Compound, Space group, System, Functional, Enthalpy of formation [eV atom⁻¹], lab value
Sr₃SnN, No. 221, -, PBE, -0.63, -
MgCoO₂, No. 227, -, r²SCAN+U, -2.14, -
LuAgTe₂, No. 164, -, r²SCAN+rVV10, -0.99, -
CdIBr, No. 160, -, r²SCAN+D4, -0.87, -
AgF₃, No. 178, -, r²SCAN, -1.14, -
antiperovskite Lu₃AlC, No. 221, -, r²SCAN, -0.58, -
LiPtGe, No. 129, -, r²SCAN, -0.54, -
Mg₃WN₄, No. 139, -, HSE06, -0.70, -
Cs₂AlH₃, No. 63, -, HSEsol, -0.21, -
Ba₃NS, No. 12, -, HSE06, -1.09, -
Na₂Pd₃Se₄, No. 69, -, r²SCAN, -0.61, -
CsPbBiBr₆, No. 149, -, r²SCAN+rVV10, -1.16, -
MnZrCl6, R-3, -, r²SCAN+U, -1.89, -
B-Ta₂O₅, -, no spin, r²SCAN+U, -3.20, Ta2O5 (phase not stated): formation enthalpy -2090.9 kJ/mol (298 K)
TlAgV₂O₆, No. 15, -, PBE, -1.84, -
Ta₃WC₂As₂, No. 156, -, r²SCAN, -0.44, -
Hf₆Ta₄Co₇, No. 139, -, r²SCAN, -0.30, -
MgBeTe₂, No. 33, -, r²SCAN, -0.73, -
Fe6PdInN2, Fm-3m, -, r²SCAN, -0.04, -
MnCo₂Ge₂, No. 164, -, r²SCAN, -0.08, -
Mg₂MnBN₃, No. 123, -, r²SCAN, -0.80, -
K₂AgAuF₈, No. 69, -, r²SCAN, -1.95, -
Pd2In, Pnma, -, r²SCAN, -0.57, "formation enthalpy -181.2 kJ/mol (powder, 320 K, liquid-tin solution calorimetry)"
Mn6CuZnC2, Fm-3m, -, r²SCAN, -0.07, -
LiV₃O₄, No. 139, -, HSE06, -2.53, -
Na3AuSe2, R-3c, -, r²SCAN+rVV10, -1.00, -
Mn2SeS, Pmmn, -, r²SCAN+rVV10, -1.01, -
LaMn4Sn2, P42/mnm, -, r²SCAN, -0.32, -
Ba2Fe4Cr2O11, C2, -, r²SCAN+U, -2.22, -
K₁₀Pt₅Cl₂₄, No. 123, -, HSEsol, -1.41, -
NaNi₂Te₃, No. 166, -, r²SCAN, -0.35, -
CaBi₂Se₄, No. 166, -, rev-vdW-DF2, -0.86, -